Computed values

HSE06 run on orthorhombic Ba2Ag3Ga [#25] (remark: without LO-TO splitting) finished: highest Γ-point phonon frequency = 154 cm-1
r2SCAN run on cubic BaSrLuAsO6 [#216] finished: largest normal-mode wavenumber at the simulation cell's Brillouin-zone center = 771.7 cm-1
r2SCAN run on tetragonal Al5P2AsN2 [#119] (remark: doubtful: two programs disagree under PBEsol) finished: Δn (n_e − n_o) = 0.097
HSE06+D3(BJ) run on Hf2TiS4Se2 [P3m1] finished: effective mass of electrons = 0.67 m0
rMS-RPBEl run on ScAg2InO4 [P-3m1] finished: E_f = -1.5 eV atom⁻¹
HSE06 run on rhombohedral Cd3Hg2STe4 [#160] finished: calculated bandgap energy = 0.6 eV
r2SCAN run on NaZnP [P63/mmc] finished: lowest zone-centre optic mode frequency (negative when imaginary) = 64.81 cm-1
r2SCAN run on trigonal Ba3SrTa2O9 [#164], -1.2% biaxial strain in the (10-10) plane (remark: without LO-TO splitting) finished: highest Γ-point phonon frequency = 848 cm-1
HSE06 run on orthorhombic HfMoZrCN2 [#63], at 8 GPa finished: D(E) averaged from about 0.4 eV below to about 0.4 eV above E_F = 0.437 states/eV per atom
r2SCAN run on stannite Cu2HgGeTe4 [I-42m], on the lattice of Cu2HgSnTe4 finished: mean distance to the closest neighbouring atom = 2.661 angstrom, mean distance d_avg of the 4 nearest atoms from the Ge site = 2.686 angstrom
LDA run on tetragonal InTe [I4/mcm] (remark: doubtful: it includes the strain energy of another functional's geometry) finished: E_f = -0.2 eV atom⁻¹ [lab value: formation enthalpy -17.2 kcal/mol (298 K)]
BEEF-vdW run on monoclinic InGaAl4N2As4 [#8] finished: D(E) averaged from about 0.4 eV below to about 0.4 eV above E_F = 0.082 states/eV per atom
HSE06 run on CaMgZn2Al [I-4m2], +0.75% biaxial strain in the (001) plane finished: average volume per atom = 21 Å³ per atom
HSE06 run on monoclinic SrTa2S5O [#8] finished: E_f = -1.6 eV atom⁻¹
r2SCAN-L run on cubic TaNb2 [#227] finished: E_f = 0.1 eV atom⁻¹
PBEsol run on orthorhombic Zn4STe3 [#25] (remark: doubtful) finished: average high-frequency dielectric constant = 8.541, direction-averaged n(0) = 2.923
PET-OMat-S (machine-learned potential) run on ScAl5N6 [P-4m2] finished: elastic stiffness c44 = 109.5 GPa, Poisson's ratio (Voigt–Reuss–Hill average) = 0.273, polycrystalline longitudinal elastic wave velocity v_l = 9.712 km/s, shear sound speed (polycrystalline) = 5.427 km/s, Θ_D (elastic) = 802.1 K
r2SCAN+rVV10 run on rhombohedral CdZn2In2O6 [#160], at 2.5 GPa finished: average volume per atom = 13 Å³ per atom
HISS run on monoclinic Mg2C3 [#12], +3% biaxial strain in the (100) plane (remark: without LO-TO splitting) finished: highest Γ-point phonon frequency = 1763 cm-1
r2SCAN run on CaPtAuIn [R3m] finished: D(E) averaged from about 0.2 eV below to about 0.2 eV above E_F = 0.414 states/eV per atom, avg. Fermi velocity v_F = 8.006 10⁵ m/s, directionally averaged bare plasma frequency = 6.158 eV, ω_p (basal plane) = 6.935 eV, c-axis Drude plasma frequency = 4.193 eV, ⟨ρλ⟩ (orientational average) = 12.15 10⁻¹⁶ Ω m²
PBEsol run on cubic Cs2PbZnF6 [#225] finished: average volume per atom = 18 Å³ per atom
OFR2 run on tetragonal Hf5BN4 [#87], at 6 GPa finished: D(E) averaged from about 0.2 eV below to about 0.2 eV above E_F = 0.246 states/eV per atom
MACE-MPA-0 (machine-learned potential) run on orthorhombic Y3LuAg2O4 [#38] finished: E_f = -2.5 eV atom⁻¹
optB88-vdW run on Mg5Y [P4/mmm] (remark: doubtful: it includes the strain energy of another functional's geometry) finished: E_f = 0.0 eV atom⁻¹
PET-OMAD-S (machine-learned potential) run on tetragonal Hg4CdS5 [#119] finished: elastic stiffness c44 = 23.29 GPa, Poisson's ratio (Voigt–Reuss–Hill average) = 0.386, polycrystalline longitudinal elastic wave velocity v_l = 3.327 km/s, shear sound speed (polycrystalline) = 1.434 km/s, Θ_D (elastic) = 164.5 K
r2SCAN run on InAl2NAs2 [Imm2], -2.25% biaxial strain in the (100) plane, other dimensions held (remark: without LO-TO splitting) finished: highest Γ-point phonon frequency = 762 cm-1
PBEsol run on orthorhombic Mg3ZnO4 [#25] finished: average volume per atom = 11 Å³ per atom
SevenNet-l3i5 (machine-learned potential) run on Sn3Si2 [Imm2], -0.5% uniaxial strain along [010] finished: lowest zone-centre optic mode frequency (negative when imaginary) = 34.37 cm-1
PBEsol run on tetragonal Sc3AlN4 [#139] (remark: without LO-TO splitting) finished: highest Γ-point phonon frequency = 596 cm-1
r2SCAN+rVV10 run on Heusler TaCo2Al, -0.75% biaxial strain in the (001) plane finished: magnetization M = 0.5 μ_B/atom [lab value: unstrained TaCo2Al (Fm-3m): saturation moment per atom 0.375 μB]
PBEsol run on cubic ZrIrP [#216] finished: G_Hill = 62.02 GPa, aggregate Young's modulus Y (VRH) = 167.3 GPa, elastic stiffness c11 = 254.4 GPa, elastic stiffness c12 = 150.1 GPa, elastic stiffness c44 = 69.62 GPa
PBEsol run on YLuCu2Te4 [P2/m] finished: lowest zone-centre optic mode frequency (negative when imaginary) = 44.04 cm-1